Task: estimate the PBE+D3(BJ) result for a sheet of SbVSe4 in P2/m (1 layer).
Answer: vacuum work function 5.31 eV

Q: What does PET-OMat-S (machine-learned potential) give for the (001) surface of RhSn in P213 (7.7 Å film)?
A: The surface energy is 0.93 J/m^2.

Task: estimate the DFT-PBE result for the (10-10) surface of wurtzite InN in P63mc (6.1 Å film).
Answer: calculated min. direct gap 0.614 eV
As measured, bulk InN (wurtzite, P63mc) has a band gap of 0.69 eV (0 K).

Task: estimate the DFT (LDA) result for anti-CdI2-type tantalum hemicarbide (remark: doubtful: it includes the strain energy of another functional's geometry).
Answer: formation energy per atom -0.63 eV per atom
Experimentally, it has a formation enthalpy of -210 kJ/mol, or -0.72 eV/atom (298.15 K).

Task: estimate the DFT-PBE result for the (111) surface of C in Fd-3m (12.3 Å film, hydrogen-capped).
Answer: ionization potential 3.43 eV

Q: What does DFT (LDA) give for Ga₄SbAs₂P in #111?
A: The atomic volume is 22.9 A^3/atom.

Q: What does DFT-PBEsol give for an ordered Hf₀.₅Zr₀.₅C(100) slab in #129 (4.9 Å thick film)?
A: The mean nearest-neighbor separation is 2.259 angstrom, the height difference between the highest and lowest nuclei in the film is 3.181 angstrom and the shortest interatomic contact is 2.229 angstrom.

Task: estimate the rev-vdW-DF2 result for the point defect Hᵢ[0] in NbWMo₂S₈ in #25 (24-atom supercell, elemental reference states).
Answer: ΔEf -0.17 eV

Q: What does DFT-PBEsol give for Se substituting for As in Hg2AsI in R3m (25% Se)?
A: The lattice parameter a is 4.523 angstrom, the length of lattice vector c is 22.87 angstrom, the mean distance between the dopant and its 4 nearest neighbours is 2.708 angstrom and the volumetric strain based on volume per atom is 1.040 %.

Q: What does DFT (LDA) give for ordered K₀.₅Na₀.₅I in #166?
A: The atomic volume is 35.0 A^3/atom.

Q: What does DFT-PBEsol give for KLiTa2O6 in R3?
A: The lattice parameter a is 5.526 angstrom, the length of lattice vector c is 13.85 angstrom, the ρ is 6.854 g cm⁻³, the mean nearest-neighbor separation is 2.006 angstrom and the average bond length from Ta to its 6 closest atoms is 1.987 angstrom.

Task: estimate the PET-OMat-S (machine-learned potential) result for a CoAl₆(010) slab in #71 (3.8 Å thick film).
Answer: surface energy 1.00 J/m^2

Task: estimate the DFT-r2SCAN result for a TiIrO₄(100) slab in #65 (9.6 Å thick film).
Answer: surface energy 1.59 J/m^2

Task: estimate the DFT-PBEsol result for the (10-10) surface of CsInI2 in P-3m1 (4.5 Å film) (remark: doubtful: it includes the strain energy of another functional's geometry).
Answer: surface energy 0.11 J/m^2

Task: estimate the optB88-vdW result for the (111) surface of Pt3Hg in Pm-3m (6.9 Å film).
Answer: surface energy 1.57 J/m^2

Task: estimate the DFT-PBE result for the (010) surface of W2Mo in Fmmm (11.1 Å film).
Answer: electronic density of states near the Fermi level (within about 0.2 eV) 0.709 states/eV per atom

Task: estimate the DFT-PBEsol result for an ordered Zr₁.₅Ti₀.₅N(010) slab in #38 (15.4 Å thick film) (remark: doubtful: it includes the strain energy of another functional's geometry).
Answer: surface energy 2.48 J/m^2

Task: estimate the DFT-r2SCAN result for the point defect Li(Ag) in L12 AgAu₃ (1 out of 8).
Answer: electronic density of states near the Fermi level (within about 0.4 eV) 0.270 states/eV per atom

Task: estimate the PW91 result for the point defect Al(Si) (site 2 of 2) in HfZrSi₂O₈ in #119 (1 out of 6) (remark: doubtful).
Answer: total magnetic moment per cell 0.458 μB and highest spin moment of any atom 0.042 μB

Q: What does DFT (LDA) give for V₂PAsS₆ in #8 (remark: doubtful: it includes the strain energy of another functional's geometry)?
A: The formation energy per atom is -0.63 eV per atom.

Q: What does DFT-PBEsol give for the (11-20) surface of ZnHgSSe in R3m (8.1 Å film)?
A: The surface energy is 0.29 J/m^2.

Q: What does PET-OMAD-S+D3(BJ) (machine-learned potential) give for AlBr₃ (aluminum tribromide) in #12?
A: The atomic volume is 25.3 A^3/atom.
Experimentally, AlBr3 (P21/c) has a volume of 33.86 Å³/atom (diffraction).

Q: What does DFT-PBEsol give for Si₅C₃ in #215?
A: The shear modulus (VRH average) is 114.3 GPa, the Hill Young's modulus EH is 278.6 GPa, the C11 is 278.3 GPa, the C12 is 108.1 GPa, the C44 is 139.3 GPa and the polycrystalline Poisson's ratio ν (Hill average) is 0.218.

Task: estimate the DFT-r2SCAN result for ilmenite silver bismuthate.
Answer: formation energy per atom -0.66 eV per atom